Computed values

WMo$_{3}$ (Cmmm) was studied in r2SCAN meta-GGA, where its cell length a equals 3.155 Å, its lattice parameter b equals 4.469 Å, its lattice constant c equals 8.920 Å, its density equals 12.46 g/cm³ and its mean nearest-neighbour (NN) spacing equals 2.730 Å.
RbGeH$_{2}$ (C2) was studied in r2SCAN meta-GGA, where its cell length a equals 11.81 Å, its lattice parameter b equals 5.444 Å, its lattice constant c equals 8.119 Å, its density equals 2.685 g/cm³, its mean nearest-neighbour (NN) spacing equals 1.922 Å and its conventional-cell β equals 130.6 degrees.
Within r2SCAN meta-GGA, Sc4Se3STe2 (C2) (+2% biaxial strain in the (010) plane) is found to have a cell length a of 6.752 Å, a lattice parameter b of 12.46 Å, a lattice constant c of 6.751 Å, a density of 4.293 g/cm³, a mean nearest-neighbour (NN) spacing of 2.700 Å and a minimum first-shell distance around Te of 2.910 Å.
Sn$_{2}$SiGe$_{3}$ (Imm2) was studied in r2SCAN meta-GGA, where its cell length a equals 4.164 Å, its lattice parameter b equals 4.206 Å, its lattice constant c equals 17.94 Å, its density equals 5.109 g/cm³ and its mean nearest-neighbour (NN) spacing equals 2.524 Å.
SrCaO2 (P4/mmm) was studied in HSE06 hybrid DFT, where its cell length a equals 3.532 Å, its lattice constant c equals 4.990 Å, its density equals 4.260 g/cm³ and its mean nearest-neighbour (NN) spacing equals 2.495 Å.
Ag2Rh5 (I4/mmm) (+1% uniaxial strain along [001]) was studied in r2SCAN meta-GGA, where its cell length a equals 2.712 Å, its lattice constant c equals 28.05 Å, its density equals 11.75 g/cm³, its mean nearest-neighbour (NN) spacing equals 2.672 Å, its minimum first-shell distance around Ag equals 2.712 Å and its longest Ag bond length in the first coordination shell equals 2.960 Å.
Within DFT (PBEsol), TiMnAl$_{2}$ (P4/mmm) is found to have a cell length a of 2.772 Å, a lattice constant c of 7.401 Å, a density of 4.576 g/cm³, a mean nearest-neighbour (NN) spacing of 2.625 Å and an average distance d$_{avg}$ from Al to the 12 nearest atoms of 2.723 Å.
DyTi$_{2}$Co$_{2}$ (I4/mmm) (uniaxial [100] strain of +1.5%) was studied in DFT (PBEsol), where its cell length a equals 4.112 Å, its lattice constant c equals 9.672 Å, its density equals 7.639 g/cm³, its mean nearest-neighbour (NN) spacing equals 2.489 Å, its minimum first-shell distance around Co equals 2.245 Å and its longest Co bond length in the first coordination shell equals 2.430 Å.
Within r2SCAN meta-GGA, V$_{5}$Al (Cmmm) (at 5 GPa) is found to have a cell length a of 4.280 Å, a lattice parameter b of 12.26 Å, a lattice constant c of 3.022 Å, a density of 5.900 g/cm³, a mean nearest-neighbour (NN) spacing of 2.497 Å and a minimum first-shell distance around Al of 2.620 Å.
Within r2SCAN meta-GGA, LaNi$_{2}$P$_{2}$ (I4/mmm) (+1% (001) biaxial strain) is found to have a cell length a of 4.031 Å, a lattice constant c of 9.569 Å, a density of 6.798 g/cm³, a mean nearest-neighbour (NN) spacing of 2.466 Å, a minimum first-shell distance around La of 3.125 Å and a longest La bond length in the first coordination shell of 3.128 Å. Measurements on unstrained LaNi2P2 (I4/mmm) find a = 4.007, c = 9.632 Å (295 K, X-ray diffraction).
In$_{3}$AlNAs$_{3}$ (Pmm2) (at 2 GPa) was studied in r2SCAN meta-GGA, where its cell length a equals 3.915 Å, its lattice parameter b equals 4.090 Å, its lattice constant c equals 11.12 Å, its density equals 5.689 g/cm³, its mean nearest-neighbour (NN) spacing equals 2.391 Å and its average distance from the N site to its 4 nearest neighbors equals 2.177 Å.
Sn3SSeTe (I4mm) was studied in HSE06 hybrid DFT, where its cell length a equals 4.306 Å, its lattice constant c equals 18.54 Å, its density equals 5.747 g/cm³, its mean nearest-neighbour (NN) spacing equals 2.811 Å and its average distance d$_{avg}$ from Sn to the 6 nearest atoms equals 3.071 Å.